Calculated properties

## trigonal InGaP2 (P3m1, no. 156), -1.5% biaxial strain in the (0001) plane
MACE-MPA-0+D3(BJ) (machine-learned potential) results
remark: without LO-TO splitting
highest optical phonon frequency at Γ: 371 1/cm
experiment: unstrained InGaP2 (alloy, F-43m): highest zone-centre phonon = 372 cm⁻¹ (infrared transmission)

## NiAs-type CrTe (P63/mmc), -2.4% biaxial strain in the (11-20) plane
DFT-PBE results
net spin moment: 1.62 μB/atom
experiment: unstrained CrTe (P63/mmc): saturation moment per atom = 1.2 μB

## Sn2S3Se, two-dimensional structure
GLLB-SC results
theoretical lowest direct band-gap energy E_dir: 1.932 eV

## orthorhombic Cd3F2Br2Cl2 (Fmmm, no. 69), +2% uniaxial strain along [010], other dimensions held
PET-OMAD-S+D3(BJ) (machine-learned potential) results
elastic strain energy: 1.797 meV/atom
uniaxial stress σ (positive in tension): 1.010 GPa

## sulphotsumoite (Bi3Te2S)
PET-OMat-S+D3(BJ) (machine-learned potential) results
second-order elastic constant C44: 23.48 GPa

## rhombohedral CoCu3 (R-3m, no. 166), -3% biaxial strain in the (11-20) plane
DFT-PBEsol results
net spin moment: 0.35 μB/atom

## tetragonal Ga2Al2SbAs3 (P-4m2, no. 115)
PET-OMAD-S (machine-learned potential) results
bulk modulus: 59 GPa

## rhombohedral CdCuO2 (R3m, no. 160), -0.5% uniaxial strain along [0001]
WC results
average DOS within approximately ±0.2 eV of the Fermi level: 0.768 states/eV per atom
average band velocity magnitude at E_F: 2.033 10⁵ m/s
highest spin moment of any atom: 0.000 Bohr magnetons

## cubic MgCuAl4O8 (F-43m, no. 216), -1% uniaxial strain along [001]
DFT-PBEsol results
net spin moment: 0.07 μB/atom

## monoclinic GeSi2N4 (Pm, no. 6), -1.2% biaxial strain in the (100) plane
DFT-PBE results
remark: doubtful
elastic strain energy: 4.334 meV/atom

## hexagonal LaLi2 (P6/mmm, no. 191)
PET-MAD-S 1.6 (machine-learned potential) results
remark: without LO-TO splitting
highest optical phonon frequency at Γ: 302 1/cm

## body-centered cubic aluminium
PET-MAD-S 1.6 (machine-learned potential) results
remark: doubtful: the cell is unstable against strain in DFT
second-order elastic constant C11: 55.80 GPa
second-order elastic constant C12: 96.65 GPa
second-order elastic constant C44: 54.14 GPa

## MgCdSe2 (R3m), -0.5% biaxial strain in the (10-10) plane
DFT-PBE results
remark: without LO-TO splitting
highest optical phonon frequency at Γ: 270 1/cm

## Ga4SeS3, two-dimensional structure, -1.6% uniaxial strain in its plane, at right angles to a shortest lattice vector
DFT (LDA) results
elastic strain energy: 1.975 meV/atom
uniaxial stress (tension positive): -1.281 N/m

## trigonal Ga2CS (P3m1, no. 156), +1% biaxial strain in the (0001) plane
PET-OMAD-S (machine-learned potential) results
lowest optical-branch frequency at the BZ center (negative for an imaginary mode): 105.3 1/cm

## orthorhombic CdMgZn2Te4 (Pmm2, no. 25)
MACE-MPA-0 (machine-learned potential) results
volume: 32.7 A^3/atom

## cubic RbKAg2 (Fm-3m, no. 225), at 2 GPa
DFT-PBEsol results
a-axis lattice constant: 7.854 Å
ρ: 4.666 g cm⁻³
avg. NN distance r_NN: 3.401 Å
average distance from the Ag site to its 8 nearest neighbors: 3.401 Å

## rhombohedral CoMnO3 (R-3, no. 148), +1.6% biaxial strain in the (0001) plane
MACE-MPA-0 (machine-learned potential) results
remark: not the ground state
volume: 10.6 A^3/atom

## tetragonal Sr2HfZrO6 (P4/m, no. 83)
DFT (LDA) results
remark: doubtful: it includes the strain energy of another functional's geometry
enthalpy of formation: -3.67 eV atom⁻¹

## trigonal NbWS3Te (P3m1, no. 156), +0.8% biaxial strain in the (0001) plane
rev-vdW-DF2 results
average DOS within approximately ±0.2 eV of the Fermi level: 0.475 states/eV per atom

## AlB2-type scandium diboride, -1% uniaxial strain along [1-100]
MACE-MPA-0 (machine-learned potential) results
lowest optical-branch frequency at the BZ center (negative for an imaginary mode): 372.8 1/cm

## AgCuN (P63/mmc)
PET-OMat-S (machine-learned potential) results
enthalpy of formation: 0.74 eV atom⁻¹

## cubic TiTa2 (Fd-3m, no. 227)
MACE-MPA-0 (machine-learned potential) results
volume: 19.2 A^3/atom

## trigonal SnSSe (P3m1, no. 156), on the lattice of GeSSe
r²SCAN+D3(BJ) results
theoretical VBM–CBM gap: 0.67 eV
experiment: SnSSe (alloy, P-3m1): band gap = 1.59 eV (nanostructure, diffuse reflectance)

## 2H-SiC (P63mc), -0.5% uniaxial strain along [11-20]
PBE0@PBE results
theoretical lowest direct band-gap energy E_dir: 5.743 eV
experiment: unstrained SiC (cubic, F-43m): smallest direct gap = 6.0 eV (300 K)

## cubic Pb2HfZrO6 (Fm-3m, no. 225)
MACE-MPA-0 (machine-learned potential) results
remark: without LO-TO splitting
highest optical phonon frequency at Γ: 800 1/cm

## tetragonal strontium aluminum niobate (Sr2AlNbO6) (P4/mmm, no. 123)
DFT-PBE results
hole effective mass m_h* harmonically averaged over directions: 1.326 m_0

## monoclinic silicon dioxide (SiO2) (C2/c, no. 15), -3% uniaxial strain along [001]
BKS (force field) results
volume: 12.9 A^3/atom
experiment: unstrained SiO2 (C2/c): volume = 17.22 Å³/atom (diffraction)

## cubic Ba2ZrSnO6 (Fm-3m, no. 225), +0.75% uniaxial strain along [111]
DFT-PBE results
volume: 14.9 A^3/atom

## wurtzite gallium(III) nitride (P63mc, no. 186)
PW91 results
volume: 12.1 A^3/atom
experiment: volume = 11.52 Å³/atom (diffraction)

## SnWO5 (Cm), +0.75% biaxial strain in the (001) plane
DFT (r2SCAN) results
distance from Sn to its farthest first-shell neighbor: 2.137 Å
lattice strain Δd/d_0 of the (001) planes: -0.534 %

## trigonal Ta6CN2 (P312, no. 149)
BLYP results
remark: without LO-TO splitting
highest optical phonon frequency at Γ: 649 1/cm